Calculations on Nb2IrPtSi2 (space group P21/c) (2 + 2 superlattice) with DFT-PBEsol yield a bulk modulus of 250 GPa.
With PET-OMat-S (machine-learned potential), we obtain for Zr2Ti2Mn3Rh (space group P4/mmm) (4 + 4 superlattice) (remark: doubtful: it relaxed to a cell whose proportions differ from the given one's by over 8%) a bulk modulus of 148 GPa.
Calculations on MnCo3Ga2 (space group Cmmm) with PET-OMat-S (machine-learned potential) yield a bulk modulus of 169 GPa.
With SevenNet-l3i5 (machine-learned potential), we obtain for CeSeBr (space group P4/nmm) a bulk modulus of 54 GPa.
Calculations on PdCuTe2Se2 (space group P2/m) (1 + 1 superlattice) with DFT-PBEsol yield a bulk modulus of 79 GPa.
With MACE-MPA-0 (machine-learned potential), we obtain for In2SbAs (space group P4/mmm) (3 + 3 superlattice) a bulk modulus of 52 GPa.
With MACE-MPA-0 (machine-learned potential), we obtain for BeHgSiGeAs4 (space group I-4) (m/n superlattice, m = 1, n = 1) a bulk modulus of 67 GPa.
With DFT-r2SCAN, we obtain for MgYCuP2 (space group P3m1) a bulk modulus of 85 GPa.
With DFT-PBEsol, we obtain for CuAu-ordered CuInS2 (space group P-4m2) a bulk modulus of 77 GPa. Measurements on CuInS2 (I-42d) find a bulk modulus of 75 GPa.
Calculations on LaSc3P4 (space group Cmmm) with MACE-MPA-0 (machine-learned potential) yield a bulk modulus of 89 GPa.
Calculations on Fe2Pt2NiAuCu2 (space group P-4m2) (1 + 1 superlattice) with EAM (force field) yield a bulk modulus of 171 GPa.
With PET-OMat-S (machine-learned potential), we obtain for VFePt2 (space group P4/mmm) a bulk modulus of 131 GPa.
With PET-OMat-S (machine-learned potential), we obtain for Ag4SiGeS2Te4 (space group Cm) (m/n superlattice, m = 1, n = 1) a bulk modulus of 39 GPa.
With DFT-PBEsol, we obtain for Ti2Cu5Ni5 (space group Pmma) (m/n superlattice, m = 2, n = 2) a bulk modulus of 186 GPa.
Calculations on IrCo4Ni (space group C2) with PET-OMat-S (machine-learned potential) yield a bulk modulus of 160 GPa.
Calculations on NbVReMoB4 (space group Amm2) (m/n superlattice, m = 2, n = 2) with PET-OMAD-S (machine-learned potential) yield a bulk modulus of 274 GPa.
Calculations on AlB2-type NbB2 with DFT-PBEsol yield a bulk modulus of 302 GPa.
With MACE-MPA-0 (machine-learned potential), we obtain for Nb4Cr2IrRh (space group P4/mmm) (m/n superlattice, m = 1, n = 1) a bulk modulus of 228 GPa.
With MACE-MPA-0 (machine-learned potential), we obtain for Sc6In2CN (space group P4/mmm) (m/n superlattice, m = 1, n = 1) a bulk modulus of 97 GPa.
Calculations on La2AlFeO6 (space group R-3m) (m/n superlattice, m = 2, n = 2) with MACE-MPA-0 (machine-learned potential) yield a bulk modulus of 173 GPa.
Calculations on Ti2Co3Ir3 (space group R-3m) (m/n superlattice, m = 1, n = 1) with DFT-PBEsol yield a bulk modulus of 280 GPa.
With PET-OMat-S (machine-learned potential), we obtain for Ce2NiZn3 (space group Pmm2) a bulk modulus of 58 GPa.
With DFT-PBEsol, we obtain for Co6NiPt (space group P4/mmm) (m/n superlattice, m = 1, n = 1) a bulk modulus of 240 GPa.
Calculations on CsGdSeS (space group P2/c) (2 + 2 superlattice) with DFT-PBEsol yield a bulk modulus of 40 GPa.